Computed values

r2SCAN meta-GGA gives LaBi2O4Br (P4/mmm) an εs of 32.7.

DFT (PBEsol) gives TaVC2 (R-3m) a ρ of 10.74 g/cm^3 and a total DOS at the Fermi energy of 0.39 per eV per atom.

r2SCAN+rVV10 predicts that LiCrTe2 (P-3m1) has a mh* along the heaviest direction of 1.23 m_0, a splitting between the top two valence bands at the VBM of 0.27 eV, a smallest splitting between the lowest and next conduction bands near the conduction band minimum of 0.17 eV and a minimum splitting between the top two valence bands near the VBM of 0.01 eV.

r2SCAN meta-GGA predicts that LuAlF6 (R-3) has an atomic volume of 14.2 Å3/atom.

r2SCAN meta-GGA gives Ca6La6O3(BO3)8 (P-62m) an atomic volume of 12.4 Å3/atom.

r2SCAN meta-GGA predicts that TaMn2B4 (Immm) has an E_f of -0.60 eV atom⁻¹.

r2SCAN meta-GGA gives PtAlO2 (P6_3/mmc) a flat-surface absorptance averaged over the solar spectrum of 53 % and a daylight transmittance at a film thickness of 200 nm of 1 %.

r2SCAN meta-GGA gives Pd3InBiSe2 (R-3m) an atomic volume of 20.6 Å3/atom.

HSE06 hybrid DFT gives Rb3NaPb4O6 (R3) a computed smallest direct gap of 2.54 eV.

r2SCAN meta-GGA gives Tl3ScCl6 (P2_1/c) a ρ of 4.77 g/cm^3, a formation energy ΔEcp relative to the most competing phases of 14 meV per atom and a crystal binding energy relative to isolated atoms of 3.53 eV atom⁻¹.

DFT (PBEsol) gives NbMn2B4 (Immm) a ρph(300 K) along the most conductive axis of 10.74 uOhm cm, a mean spin polarization of the phonon-limited electrical conductivity of 44 %, an unsigned mean current spin polarisation with phonon scattering alone of 44 % and a max. current spin polarization P_max over all directions (e–ph scattering only) of 62 %.

r2SCAN meta-GGA predicts that K2Pb2S3 (C2/c) has an E_f of -0.98 eV atom⁻¹.

scattering in proportion to the density of states in r2SCAN with spin-orbit coupling predicts that KLiHg2As2 (P-3m1) (temperature: 300) has a thermopower of the undoped material at 300 K with DOS-proportional scattering of -92 μV/K.

DFT (PBEsol) predicts that AgCdAl8 (R3m) has a ρ of 4.34 g/cm^3 and a total DOS at the Fermi energy of 0.34 per eV per atom.

r2SCAN meta-GGA gives PtZnSb (F-43m) a formation energy ΔEcp relative to the most competing phases of 55 meV per atom and a total DOS at the Fermi energy of 0.33 per eV per atom.

DFT (PBEsol) predicts that Ca3LuPd4 (Im-3m) has a direction-averaged CLTE (PBEsol, full QHA, T = 300 K) of 19.6 ppm/K and a magnitude ratio of negative to positive mode contributions to the CTE at 300 K (PBEsol) of 0.0 %.

r2SCAN+rVV10 predicts that PbV2O6 (lead(II) metavanadate) (P-3) has a ρ of 5.90 g/cm^3 and a crystal binding energy relative to isolated atoms of 5.68 eV atom⁻¹. As measured, PbV2O6 (Pnma) has a density of 5.88 g/cm³.

DFT (PBEsol) predicts that tiemannite (mercury(II) selenide) (temperature: 300) has an intrinsic Seebeck coefficient S at 300 K (consensus of both scattering models) of -31 μV/K.

HSE06+D3 predicts that double perovskite Ba2ScNbO6 has a computed smallest direct gap of 4.34 eV, a ρ of 6.25 g/cm^3 and a formation energy ΔEcp relative to the most competing phases of -97 meV per atom.

DFT (PBEsol) predicts that PdCdBi (F-43m) has a ρph(300 K) along the most conductive axis of 10.84 uOhm cm, a maximum-to-minimum directional resistivity ratio of 1.00 and an electrical resistivity of a square nanowire 8 nm wide at 300 K of 23.6 uOhm cm.

r2SCAN+D4 predicts that 1T-hafnium(IV) selenide has an effective mass of electrons of 0.53 m_0.

r2SCAN meta-GGA gives Tl3SbS3 (R3m) an electron density-of-states effective mass of 1.94 m_0, a lightest principal electron mass of 0.46 m_0, a maximum directional electron effective mass of 0.67 m_0, a CB to CB+1 separation ΔE at the CBM k-point of 0.70 eV, a hole density-of-states effective mass of 1.94 m_0 and a minimum eigenvalue of the hole effective-mass tensor of 0.63 m_0. Measurements on it find an electron mass of 0.12 m_e (10 K, from exciton line shapes in wavelength-modulated reflection) and a hole mass of 0.88 m_e (heavy holes, 10 K, from exciton line shapes in wavelength-modulated reflection).

r2SCAN+rVV10 predicts that RbB2F7 (C2) has a net spin moment of 0.00 μB/atom.

r2SCAN+rVV10 predicts that Gd2SnO2I4 (I4/mmm) has a computed smallest direct gap of 1.71 eV.